First-principles data

LaSc<sub>2</sub>Ag<sub>2</sub> (P4/mbm, tetragonal) was studied in r2SCAN, where its atomic volume equals 22.8 Å^3/atom.

Within r2SCAN+rVV10, Rb3Ho2ErTe6 (C2/m) is found to have an atomic volume of 36.2 Å^3/atom.

K<sub>2</sub>AcNpO<sub>6</sub> (P2<sub>1</sub>/c, monoclinic) was studied in r2SCAN, where its atomic volume equals 17.3 Å^3/atom.

Cu<sub>2</sub>Ag<sub>3</sub>Au<sub>4</sub> (C2/m, monoclinic) was studied in r2SCAN, where its atomic volume equals 16.2 Å^3/atom.

Within r2SCAN, Eu3B8O16 (P-1) is found to have an atomic volume of 9.3 Å^3/atom.

Sc<sub>4</sub>Hf<sub>2</sub>Sn<sub>3</sub>N<sub>3</sub> (C2/c, monoclinic) was studied in r2SCAN, where its atomic volume equals 16.8 Å^3/atom.

Within r2SCAN, CuIn<sub>3</sub>Ga<sub>3</sub>Ge<sub>2</sub> (P-62m, hexagonal) is found to have an atomic volume of 19.9 Å^3/atom.

Within r2SCAN+rVV10, Na<sub>3</sub>Tb<sub>2</sub>SbTe<sub>6</sub> (C2/m, monoclinic) is found to have an atomic volume of 31.2 Å^3/atom.

Zr<sub>3</sub>Pd<sub>4</sub>Sb<sub>4</sub> (I-42m, tetragonal) was studied in r2SCAN, where its atomic volume equals 22.9 Å^3/atom.

CaCoZn<sub>3</sub> (Cmcm, orthorhombic) was studied in r2SCAN, where its atomic volume equals 16.9 Å^3/atom.

In the lab, CaCr2O4 (Pmmn) shows a volume of 11.79 Å³/atom (diffraction). calcium chromite (Fd-3m, cubic) was studied in r2SCAN+U, where its atomic volume equals 11.7 Å^3/atom.

Rb<sub>4</sub>TlNp<sub>3</sub>Se<sub>8</sub> (R-3m, rhombohedral) was studied in r2SCAN+rVV10, where its atomic volume equals 32.0 Å^3/atom.

Within r2SCAN, LaCo2GeN (Cmcm) is found to have an atomic volume of 14.8 Å^3/atom.

Within r2SCAN, CaLaIn<sub>2</sub> (I4/mmm, tetragonal) is found to have an atomic volume of 29.6 Å^3/atom.

Cu<sub>2</sub>AuF<sub>6</sub> (C2/c, monoclinic) was studied in r2SCAN+U, where its atomic volume equals 14.8 Å^3/atom.

Within r2SCAN+rVV10, C<sub>14</sub>H<sub>10</sub>O<sub>2</sub> (P-1, triclinic) is found to have an atomic volume of 9.2 Å^3/atom.

Ni<sub>3</sub>Zn<sub>2</sub>Ga (P-3m1, trigonal) was studied in r2SCAN, where its atomic volume equals 11.7 Å^3/atom.

Within r2SCAN, Y3Pd4In2 (C2/m) is found to have an atomic volume of 21.5 Å^3/atom.

Within r2SCAN, La<sub>5</sub>O<sub>4</sub>(SeO<sub>3</sub>)<sub>2</sub>Cl<sub>3</sub> (C2/m, monoclinic) is found to have an atomic volume of 18.5 Å^3/atom.

Zr8C4N3 (C2/m) was studied in r2SCAN, where its atomic volume equals 13.5 Å^3/atom.

Ca<sub>3</sub>PdAu<sub>3</sub> (C2/m, monoclinic) was studied in r2SCAN, where its atomic volume equals 23.6 Å^3/atom.

Within r2SCAN+U, Ba<sub>3</sub>NbV<sub>2</sub>O<sub>9</sub> (Cm, monoclinic) is found to have an atomic volume of 13.0 Å^3/atom.

Within r2SCAN+rVV10, Cl6 Hg3 Se2 U1 (C2/m, no. 12) is found to have an atomic volume of 28.7 Å^3/atom.

ScTi<sub>6</sub>Ge<sub>4</sub> (R-3m, rhombohedral) was studied in r2SCAN, where its atomic volume equals 16.9 Å^3/atom.

Within r2SCAN, AgZn<sub>2</sub>Al (R-3m, rhombohedral) is found to have an atomic volume of 15.5 Å^3/atom.

Within r2SCAN, Ir<sub>2</sub>Sn<sub>3</sub> (C2/c, monoclinic) is found to have an atomic volume of 21.8 Å^3/atom.

Within r2SCAN, Ca<sub>3</sub>Cu<sub>2</sub>Ga<sub>4</sub> (C2/m, monoclinic) is found to have an atomic volume of 20.4 Å^3/atom.

Sc<sub>4</sub>Pt<sub>3</sub>Al<sub>16</sub> (P4/mmm, tetragonal) was studied in r2SCAN, where its atomic volume equals 17.3 Å^3/atom.

Na2LiInBr4 (Cmcm) was studied in r2SCAN+rVV10, where its atomic volume equals 27.5 Å^3/atom.

K3MoF7 (Cm) was studied in r2SCAN+U, where its atomic volume equals 17.3 Å^3/atom.

Within r2SCAN, Sr<sub>2</sub>Pt<sub>5</sub>Si<sub>3</sub> (Ibam, orthorhombic) is found to have an atomic volume of 18.9 Å^3/atom.

Within r2SCAN, Sr<sub>3</sub>Au<sub>2</sub>Sn (P4/mmm, tetragonal) is found to have an atomic volume of 29.3 Å^3/atom.